{"formula": "Heusler Co2MnSi", "xc": "revTPSS", "magnetic moment per atom [μB per atom]": 1.25, "measured": "saturation moment per atom = 1.225 μB"}
{"formula": "VOCl (vanadium(III) oxychloride)", "sg": "Pmmn", "xc": "rVV10", "remark": "in its own antiferromagnetic order", "magnetic moment per atom [μB per atom]": 0.00}
{"formula": "siderite (iron carbonate)", "sg": "R-3c", "xc": "vdW-DF2", "remark": "in its own antiferromagnetic order", "magnetic moment per atom [μB per atom]": 0.00}
{"formula": "YBCO (Ba2YCu3O7)", "xc": "revPBE", "magnetic moment per atom [μB per atom]": 0.00}
{"formula": "covellite copper(II) sulfide", "xc": "r²SCAN+D4", "magnetic moment per atom [μB per atom]": 0.00}
{"formula": "hexagonal palladium silicide", "xc": "rev-vdW-DF2", "magnetic moment per atom [μB per atom]": 0.00}
{"formula": "U3Si", "sg": "I4/mcm", "xc": "PBE", "magnetic moment per atom [μB per atom]": 0.00}
{"formula": "rock-salt europium selenide", "sg": "Fm-3m", "xc": "LDA", "magnetic moment per atom [μB per atom]": 3.46, "measured": "saturation moment per atom = 3.35 μB (powder, saturation magnetization extrapolated to 0 K)"}